RuSb2Sr [P4/nmm, no. 129], (100) facet, 4.4 Å thick film / r²SCAN / calculated E_gap: 0.2 eV
Ga6SeTe5 [Cm, no. 8] / PBEsol+D3(BJ) / calculated E_gap: 0.9 eV
Co2Se3Ti [P2_1/m, no. 11], two-dimensional (2D) nanosheet, 2-layer slab / rVV10 / calculated E_gap: 0.0 eV
Ag6CdMg5 [C2/m, no. 12] / HSE12s / calculated E_gap: 0.0 eV
STe3Zn4 [Cm, no. 8] / evGW@r²SCAN / calculated E_gap: 1.8 eV
Co5Ga6Ni, thin (010)-oriented layer, approximately 12 Å thick, {110} in cubic notation, with rhodium replacing the outermost cobalt / r²SCAN / calculated E_gap: 0.0 eV
AuCs2O4Pd [Amm2, no. 38], (010) facet, 10.4 Å thick film / HSE / calculated E_gap: 0.0 eV
Rh2Sn4Zn [R-3m, no. 166] / HSE / calculated E_gap: 0.0 eV
Ge9C [Cm], (010) surface, 7.7 Å film / HSE03 / calculated E_gap: 0.3 eV
Ba3In2O4S2 [I4/mmm, no. 139], (101) facet, 8.4 Å thick film / r²SCAN / calculated E_gap: 0.9 eV
AsSbY2 [P6_3/mmc, no. 194], (11-20) facet, 10.4 Å thick film / HSEsol / calculated E_gap: 0.0 eV
Rb2LiAlH6 [Fm-3m], (110) surface, 5.6 Å film / r²SCAN+D4+SOC / calculated E_gap: 2.8 eV
Ti2CoGa3 [P63/mmc], (10-10) surface, 4.3 Å film / HISS / calculated E_gap: 0.0 eV
Cu8Ge [I4/mmm, no. 139], (100) facet, 3.8 Å thick film / HSE / calculated E_gap: 0.0 eV
Ag8Au2Zn [C2/m, no. 12], (001) facet, 12.3 Å thick film / HSE / calculated E_gap: 0.0 eV
Ru2CoNiAl4 [I4/mmm] / TM / calculated E_gap: 0.0 eV
Ba3Pd2Ga2 [Immm], (010) surface, 9.8 Å film / HSE / calculated E_gap: 0.0 eV
CCr2LaSi2 [P4/mmm, no. 123] / HSE / calculated E_gap: 0.0 eV
ReS4W [Pmmn, no. 59] / r²SCAN+rVV10 / calculated E_gap: 0.0 eV
Ga3RhSc4 [P4/mmm, no. 123] / HSE / calculated E_gap: 0.0 eV
Cl6HgMnRb2 [R-3, no. 148], (11-20) facet, 10.9 Å thick film / HSE (remark: not the ground state) / calculated E_gap: 3.4 eV
Ti4Ir3, (10-10) film, about 13 Å thick / HISS / calculated E_gap: 0.0 eV
RbScS2, (11-20) film, about 10 Å thick, with Na for the outermost Rb / HISS / calculated E_gap: 3.0 eV
AgAlZr [Cmcm, no. 63], (001) facet, 10.8 Å thick film / HISS / calculated E_gap: 0.0 eV
LaCu2Au [Cmcm] / optB86b-vdW / calculated E_gap: 0.0 eV
Fe4Si2Y [P4_2/mnm, no. 136], (100) facet, 7.0 Å thick film / HSE / calculated E_gap: 0.0 eV
NbW2 [P-3m1, no. 164], (10-10) facet, 3.9 Å thick film / r²SCAN / calculated E_gap: 0.0 eV
F8Li2LuY [I-4, no. 82] / GGA-PBEsol / calculated E_gap: 7.3 eV
CaO3Ru [P6_322, no. 182] / HSEsol / calculated E_gap: 0.0 eV; vs measured: CaO3Ru (Pnma): band gap = 0 eV (a metal, no gap)
S2Sn [C2/m, no. 12] / HSE06+D3(BJ) / calculated E_gap: 2.3 eV; vs measured: S2Sn (P-3m1): band gap = 2.28 eV (single crystal, XPS and inverse photoemission)
LaVO4 [P4/nbm], (100) surface, 8.6 Å film / HISS / calculated E_gap: 5.2 eV; vs measured: LaVO4 (P21/c): optical gap = 3.4 eV (roughly, from a Tauc plot that assumes an indirect gap, at room temperature, by diffuse reflectance, on a polycrystal)
WCo [R-3m], (10-10) surface, 6.2 Å film / HSE / calculated E_gap: 0.0 eV